Simulation summary

crystal & symmetry & case & method & volume [Å³/atom] & experiment \\
\hline
Sc3AlN4 & Cmmm & - & DFT-r2SCAN & 10.7 & - \\
argutite (germanium(IV) oxide) & - & -1.5% biaxial strain in the (110) plane & PET-OMAD-S (machine-learned potential) & 9.2 & unstrained GeO2 (P42/mnm): volume 9.20 Å³/atom (diffraction) \\